First-principles data

formula, symmetry, system, expt., method, remark, result
HfMgB₄, Pmmm, "neutral hydrogen interstitial defect (Hᵢ), 24-atom cell, chemical potentials of the pure elements", -, PW91, doubtful: it includes the strain energy of another functional's geometry, defect formation energy 1.11 eV
TiMoS4, R3m, "P substituting for S (site 2 of 4), 1 in 16", -, r²SCAN+D3(BJ), -, lattice constant a 3.259 Å; lattice constant c 35.34 Å; mean distance from the doped site to its 3 nearest neighbours 2.405 Å; change in volume per atom -1.270 %
Al₁₂ScMg₁₆, I4̄3m, "silver incorporated on the magnesium sublattice (AgMg) (16-fold site), sublattice concentration 1/16", -, PBEsol, doubtful, substitution energy 0.03 eV
ZrHfN₂, P4/mmm, "(110) surface plane, 9.0-Å-thick slab", -, rVV10, -, work function 2.78 eV
MoSSe, P3m1, "neutral selenium vacancy defect (VSe) (site 3 of 4), 36-atom cell, chemical potentials of the pure elements", -, PBE+D3(BJ), -, defect formation energy 2.82 eV
α-cristobalite silicon(IV) oxide, P4₁2₁2, "bismuth incorporated on the silicon sublattice (BiSi), sublattice concentration 1/8", "undoped SiO2 (hexagonal, P3121): band gap 8.9 eV (direct)", PBEsol, -, theoretical widest gap near the Fermi level 4.010 eV; theoretical gap between filled and empty levels 0.438 eV
AlCuNi, I4mm, "(110) surface plane, 8.2-Å-thick slab", -, r2SCAN, -, density of states within about 0.2 eV of the Fermi level 0.454 states/eV per atom
GaCuI₃Br, Cm, -, -, PBE+D3(BJ), -, energy of formation -0.58 eV/atom
SnZrHf₂O₈, Pmmm, -, -, B3LYP, -, theoretical band gap 4.44 eV
Al₂Fe₄NbTa, R3̄m, -, -, MACE-MPA-0 (machine-learned potential), -, bulk modulus 242 GPa
β-V2O5, P21/m, -, "V2O5 (Pmmn): volume 12.80 Å³/atom (292 K, diffraction)", PBE+D3(BJ), -, volume 11.6 Å³/atom
MgK₂H₂F₂, I4/mmm, -, -, PBEsol, doubtful, hole mass (harmonic mean over directions) 2.453 m_e
rutile (titanium(IV) oxide), -, "(001) surface plane, 8.9-Å-thick slab", "ionisation energy 7.36 eV (single crystal, (001) face, photoelectron spectroscopy)", HSEsol, -, ionization energy 7.47 eV
Al₃ScO₆, P3̄m1, -, -, optB88-vdW, doubtful: it includes the strain energy of another functional's geometry, energy of formation -3.44 eV/atom
Hg₄Te₃S, P4̄3m, -, -, LDA, -, energy of formation -0.16 eV/atom
NbTa₂Si₆, C222, -, -, vdW-DF-C09, doubtful: it includes the strain energy of another functional's geometry, energy of formation -0.57 eV/atom